With SCAN, we obtain for monoclinic Al₈C₃Si₃ in Cm a density of states within about 0.4 eV of the Fermi level of 0.166 states/eV per atom. With DFT (LDA), we obtain for a neutral S vacancy in InGaSSe in P-6m2 (32-atom cell, from the pure elements) (remark: doubtful: it includes the strain energy of another functional's geometry) a formation energy of 2.43 eV. With PW91, we obtain for tetragonal MnSi₂ (manganese disilicide) in I4/mcm a theoretical band gap of 0.00 eV. Calculations on zinc-blende gallium nitride with PET-MAD-S 1.6 (machine-learned potential) yield a volume of 11.4 Å³/atom. Measurements on GaN (P63mc) find a volume of 11.52 Å³/atom (diffraction). Calculations on neutral interstitial lithium in cubic strontium stannate (supercell of 40 atoms) with RPBE+D3 yield a theoretical widest gap near the Fermi level of 1.167 eV and a theoretical gap between filled and empty levels of 0.000 eV. When undoped SrSnO3 (Pnma) is measured, the band gap is 4.0 eV (approximate value). With DFT (PBEsol), we obtain for the (110) surface plane of rock-salt titanium nitride (thickness t = 7.4 Å) a surface energy of 3.04 J/m2. Calculations on the (100) surface plane of orthorhombic nickel monosilicide in Pnma (thickness t = 10.3 Å) with AM05 yield a work function of 4.67 eV. When NiSi (Pnma) is measured, the work function is 4.82 eV. With DFT (PBE), we obtain for a sheet of hexagonal BAs (boron arsenide) in P-6m2 (N = 4 layers) (remark: doubtful) an ionization energy of 4.99 eV. Calculations on triclinic ordered Si₂.₂₅Ge₀.₇₅N₄ in P1 with DFT (PBEsol) yield a lattice constant a of 5.707 Å, a lattice constant b of 7.878 Å and a lattice constant c of 7.897 Å. Calculations on a neutral vacancy on the aluminum sublattice (4-fold site) in θ-aluminum oxide (30-atom simulation cell, O-rich chemical potentials) with MACE-MPA-0+D3(BJ) (machine-learned potential) yield a formation energy of 4.63 eV. With DFT (PBE), we obtain for monoclinic Ga₂Al₂SbAs₃ in Pm (remark: doubtful: the gap is so narrow that the bands may be inverted) a hole mass (harmonic mean over directions) of 0.080 m_e. Calculations on tin replacing silicon in β-silicon nitride (substituted fraction x = 1/12) with PET-OMat-S (machine-learned potential) yield a substitution energy of 4.26 eV.